Task: estimate the HSE06 result for AuGeSiP<sub>3</sub> in Cm, No. 8.
Answer: net spin moment 0.00 μ_B/atom

Q: What does r2SCAN give for the (121) facet of Ni<sub>3</sub>B in Pnma, No. 62 (non-spin-polarized)?
A: The γ<sub>surf</sub> is 2.62 J/m^2.

Task: estimate the r²SCAN+rVV10 result for NdGaTe2 in Cmcm.
Answer: bulk modulus B<sub>0</sub> 52 GPa

Task: estimate the r²SCAN+rVV10 result for tetragonal spinel CuCr<sub>2</sub>O<sub>4</sub>.
Answer: V/N 9.9 Å³/atom
In the lab, it shows a volume of 10.13 Å³/atom (295 K, diffraction).

Q: What does PBEsol give for the (001) surface of Pd2Ag2Al in I4/mmm?
A: The γ<sub>surf</sub> is 1.11 J/m^2.

Task: estimate the r2SCAN result for Sr32TiV7N32 in P1.
Answer: formation enthalpy -1.12 eV/atom

Task: estimate the r2SCAN result for the (011) facet of orthorhombic TiPd martensite.
Answer: work function 4.09 eV

Q: What does r²SCAN+U give for InVO<sub>4</sub>-III?
A: The formation enthalpy is -2.21 eV/atom.

Q: What does HSE06 give for ordered Ga<sub>0.75</sub>Al<sub>0.25</sub>N in Pm, No. 6?
A: The calculated smallest valence-to-conduction band separation at the same k-point is 3.76 eV.
In experiments on Ga0.75Al0.25N (alloy, P63mc), the band gap is 3.95 eV (film, 106 nm, 300 K, spectroscopic ellipsometry).

Task: estimate the r²SCANh result for Sr<sub>23</sub>MgSn<sub>4</sub>O<sub>32</sub> in Cmmm, No. 65.
Answer: net spin moment 0.00 μ_B/atom

Task: estimate the HSE06 result for GaSe2 in C2/m.
Answer: calculated smallest valence-to-conduction band separation at the same k-point 0.85 eV

Q: What does r2SCAN give for ThRhGa in P-62m, No. 189?
A: The γ (most stable face and termination) is 1.34 J/m^2.